First-principles data

| Formula | Symmetry | experiment | Method | Remark | Result |
|---|---|---|---|---|---|
| Cu$_4$Dy$_4$K$_2$S$_9$ | C2/m | - | HSE06 hybrid DFT | 4f levels left out | computed least direct gap 1.95 eV |
| GaGeTe (gallium germanium telluride) | P$\bar{3}$m1 | GaGeTe (rhombohedral, R-3m): density 5.46 g/cm³ (calculated from lattice parameters, X-ray) | HSE06+D3 | - | computed least direct gap 1.31 eV; computed band gap with spin-orbit coupling 1.14 eV; density 5.29 g/cm³; energy above competing phases 26 meV/atom |
| AgIrS2 | P21/m | - | HSE06 hybrid DFT | - | computed least direct gap 2.11 eV; computed band gap with spin-orbit coupling 1.82 eV |
| Ba3MgSb2O9 | P63/mmc | - | HSE06 hybrid DFT | - | computed least direct gap 4.82 eV |
| ScAgPo2 | P3m1 | - | HSE06 hybrid DFT | - | computed least direct gap 1.20 eV; computed band gap with spin-orbit coupling 0.12 eV |
| In$_2$CuAgS$_4$ | I$\bar{4}$ | - | HSE06 hybrid DFT | - | computed least direct gap 1.25 eV; computed band gap with spin-orbit coupling 1.24 eV |
| Sn$_2$GeF$_8$ | C2/m | - | HSE06 hybrid DFT | - | computed least direct gap 5.02 eV |
| LaZnPO | P4/nmm | band gap 1.5 eV (approximate) | HSE06 hybrid DFT | - | computed least direct gap 1.41 eV; computed band gap with spin-orbit coupling 1.37 eV |
| Zn$_2$HgS$_3$ | Cc | - | HSE06 hybrid DFT | - | computed least direct gap 2.16 eV |
| GaSmTe$_2$ | P2$_1$/m | - | HSE06 hybrid DFT | 4f levels left out | computed least direct gap 1.37 eV; computed band gap with spin-orbit coupling 1.21 eV |
| Ga$_2$CuAsS$_2$ | I$\bar{4}$m2 | - | HSE06 hybrid DFT | - | computed least direct gap 1.14 eV; computed band gap with spin-orbit coupling 1.12 eV; density 4.67 g/cm³; energy above competing phases 40 meV/atom |
| Ni(SCN)2 | C2/m | - | HSE06 hybrid DFT | - | computed least direct gap 3.18 eV |
| NaCsS | P4/nmm | - | HSE06 hybrid DFT | - | computed least direct gap 3.73 eV |
| orthorhombic lanthanum dititanate | Cmc2$_1$ | La2Ti2O7 (P21): optical gap 4.0 eV | HSE06 hybrid DFT | - | computed least direct gap 4.61 eV |
| Cu2ZnSiTe2S2 | P1 | - | HSE06+D3 | - | computed least direct gap 2.30 eV; computed band gap with spin-orbit coupling 2.19 eV; density 5.29 g/cm³; energy above competing phases 32 meV/atom |
| Pb$_3$BiP$_3$O$_{12}$ | Cc | - | HSE06 hybrid DFT | - | computed least direct gap 5.15 eV; computed band gap with spin-orbit coupling 4.23 eV; density 6.43 g/cm³; energy above competing phases -5 meV/atom |
| CaSc$_2$O$_4$ (calcium scandate) | Cmcm | CaSc2O4 (Pnma): density 3.89 g/cm³ | HSEsol | - | computed least direct gap 4.64 eV; density 3.99 g/cm³; energy above competing phases 19 meV/atom |
| NaCl-type barium oxide | - | smallest direct gap 3.98 eV (NaCl type, single crystal, 2 K, direct gap at X point), density 6.02 g/cm³ (halite type) | r²SCAN0 | - | computed least direct gap 4.23 eV; density 6.06 g/cm³; energy above competing phases -532 meV/atom |
| Ir$_4$SnBa$_5$O$_{18}$ | P1 | - | HSE06 hybrid DFT | - | computed least direct gap 0.90 eV |
| Ag$_3$VO$_4$ (silver orthovanadate) | I$\bar{4}$2m | - | HSE06 hybrid DFT | - | computed least direct gap 2.35 eV |
| ordered In$_{0.5}$Al$_{0.5}$N | P3m1 | In0.5Al0.5N (alloy, wurtzite, P63mc): optical gap 2.56 eV (film, sputtered on sapphire, degenerate n-type 10^20-10^21 cm-3, Burstein-Moss shifted) | HSE06 hybrid DFT | - | computed least direct gap 2.11 eV |
| ordered Hf$_{0.25}$Ti$_{0.75}$O$_2$ | P$\bar{1}$ | - | HSE06 hybrid DFT | - | computed least direct gap 4.18 eV; computed band gap with spin-orbit coupling 4.06 eV |
| Sn$_2$MgO$_5$ | Cmcm | - | HSE06 hybrid DFT | - | computed least direct gap 3.84 eV; computed band gap with spin-orbit coupling 3.67 eV; density 5.49 g/cm³; energy above competing phases 46 meV/atom |
| IrSi7O16 | C2 | - | r²SCAN0 | - | computed least direct gap 4.80 eV; density 2.93 g/cm³; energy above competing phases 114 meV/atom |
| Hg$_2$AgBSe$_4$ | I$\bar{4}$2m | - | HSE06 hybrid DFT | - | computed least direct gap 1.03 eV |
| NbBi$_3$O$_7$ | C222$_1$ | - | HSE06 hybrid DFT | - | computed least direct gap 3.14 eV |
| BaTe$_3$ (barium tritelluride) | P$\bar{4}$2$_1$m | - | HSE06 hybrid DFT | - | computed least direct gap 1.59 eV; computed band gap with spin-orbit coupling 1.40 eV |
| InBiS$_2$ | P2$_1$/m | - | HSE06 hybrid DFT | - | computed least direct gap 0.25 eV; computed band gap with spin-orbit coupling 0.00 eV |
| GaY$_3$O$_6$ | Ia$\bar{3}$ | GaY3O6 (Cmc21): band gap 5.49 eV (powder, UV-visible absorption) | HSE06 hybrid DFT | - | computed least direct gap 3.51 eV |
| CdAg$_2$SiS$_4$ | I$\bar{4}$2m | CdAg2SiS4 (Pmn21): band gap 2.56 eV (powder, diffuse reflectance) | HSE06 hybrid DFT | - | computed least direct gap 2.28 eV; computed band gap with spin-orbit coupling 2.14 eV |
| Zr$_4$Sb$_2$O$_{11}$ | C2/c | - | HSE06 hybrid DFT | - | computed least direct gap 4.53 eV |
| GdNa$_2$KBr$_6$ | P2$_1$ | - | HSE06 hybrid DFT | - | computed least direct gap 5.45 eV; computed band gap with spin-orbit coupling 5.14 eV |